| Formula | Symmetry | Case | Theory | Remark | Atomic volume [Å³ per atom] | lab value |
|---|---|---|---|---|---|---|
| Sr3NiAs2O9 | P-3m1 | - | r²SCAN | - | 11.4 | - |
| Nb2MoO8 | Cmm2 | - | r²SCAN | - | 14.0 | - |
| GeTe2 | P4_12_12 | - | HSE06 | - | 35.2 | - |
| Cs3Na6SbAs2O12 | I222 | - | r²SCAN | - | 17.2 | - |
| cubic double perovskite Ba2YbTaO6 | - | - | PBEsol | - | 14.5 | volume 14.77 Å³/atom (diffraction) |
| MgIrLi2 | P4/mmm | - | optB86b-vdW | - | 14.8 | - |
| Cd2InVAs4 | I-4 | +0.75% biaxial strain in the (001) plane | r²SCAN | - | 26.4 | - |
| Ca2NiN2 | C2/m | +1% uniaxial strain along [010] | r²SCAN+rVV10 | - | 14.9 | unstrained Ca2NiN2 (I4/mmm): volume 15.56 Å³/atom (297 K, diffraction) |
| Hf2PdZn | Fm-3m | - | r²SCAN | - | 18.1 | - |
| TiNi2In | P4/mmm | - | LDA | - | 13.7 | - |
| Tl2SeCl4Br2 | I4/mmm | +3% biaxial strain in the (001) plane | HSE06 | - | 30.8 | - |
| Fe2PtPd2Ni2 | C2/m | - | PBEsol | - | 12.7 | - |
| Zn4S2SeTe | Pm | -0.8% biaxial strain in the (001) plane | Stillinger-Weber (force field) | - | 22.7 | - |
| CoRuP2 | P2_1/m | - | PBEsol | - | 12.4 | - |
| MgZr2N | C2/m | - | MS0 | doubtful | 18.0 | - |
| Pt10CuNi | P2/m | - | PBEsol | - | 14.6 | - |
| Cs3RbOI2 | Immm | - | PBEsol | - | 43.8 | - |
| SnGe4Si7 | P3m1 | - | PBEsol | - | 22.0 | - |
| Be2Zn2STe3 | R3m | - | LDA | - | 22.0 | - |
| Pd6AlSb | Amm2 | - | PET-OMat-S (machine-learned potential) | - | 15.7 | - |
| CoPd | Pmma | - | MEAM (force field) | - | 12.9 | - |
| Fe3Pt8 | C2/m | - | HSE06 | - | 14.7 | - |
| TiRhAuSn | F-43m | - | HISS | - | 16.6 | - |
| ordered AlP0.2Sb0.8 | I-4 | at 3 GPa | PBEsol | - | 26.0 | - |